DFT results

formula & symmetry & case & method & remark & result & experiment \\
\hline
cubic MgV$_4$O$_8$ & F$\bar{4}$3m, #216 & - & DFT (PBE) & - & magnetic moment 0.4 μ_B/atom & - \\
MoS2 & - & sheet & r2SCAN meta-GGA & - & lowest zone-centre optic mode frequency (negative when imaginary) 280.8 1/cm & - \\
tetragonal calcium dioxide & I4/mmm, #139 & - & TPSS & - & electron effective mass 1.32 m0 & - \\
RuCoPdSi6 & Imm2 & - & r2SCAN meta-GGA & - & volume per atom 14 A^3/atom & - \\
rutile titania & - & ε_[001] = +3%, uniaxial & DFT-LDA & - & volume per atom 10 A^3/atom & unstrained TiO2 (P42/mnm): volume = 10.38 Å³/atom (diffraction) \\
W3MoS8 & Pmm2 & - & HSE06@PBE & - & computed electronic band gap 1.3 eV & Mo0.25W0.75S2 (alloy, P63/mmc): band gap = 2.27 eV (1 layer, 300 K, scanning tunnelling spectroscopy) \\
cubic zirconium dialuminide & Fd$\bar{3}$m, #227 & - & PET-OMat-S (machine-learned potential) & - & G$_{VRH}$ 84.32 GPa; Young's modulus (Voigt–Reuss–Hill average) 201.5 GPa; elastic stiffness constant C$_{11}$ 231.2 GPa; elastic stiffness constant C$_{12}$ 49.48 GPa; elastic stiffness constant C$_{44}$ 80.23 GPa; Poisson's ratio (Voigt–Reuss–Hill average) 0.195 & - \\
rhombohedral PtPdMn$_4$ & R$\bar{3}$m, #166 & - & PET-OMat-S (machine-learned potential) & not the ground state & elastic stiffness constant C$_{11}$ 318.9 GPa; elastic stiffness constant C$_{12}$ 224.2 GPa; elastic stiffness constant C$_{13}$ 128.3 GPa; elastic stiffness constant C$_{33}$ 352.1 GPa; elastic stiffness constant C$_{44}$ -33.12 GPa & - \\